First-principles data

At the r²SCAN level, Al3P2As (space group No. 115) shows a lattice parameter a of 3.921 Å and a c-axis length of 16.63 Å.
At the r²SCAN level, Nb3Au2(110) surface (space group No. 139) (slab thickness = 9.5 Å) shows an average nearest-neighbour interatomic distance of 2.760 Å, a film thickness measured between the outermost atomic centers of 7.364 Å and a closest atom–atom distance of 2.695 Å.
According to r2SCAN-L, a neutral magnesium-on-zirconium antisite defect in Mg3Zr (space group No. 123) (supercell size: 32 atoms, chemical potential limit: Zr-rich) (remark: doubtful: it includes the strain energy of another functional's geometry) has a formation energy E_f of 0.2 eV.
Experiment gives BN (P-6m2) an optical gap of 6.04 eV (deep-UV cryogenic micro-photoluminescence of the exciton). According to HSE06, BN (space group No. 187) has a calculated E_gap of 5.7 eV.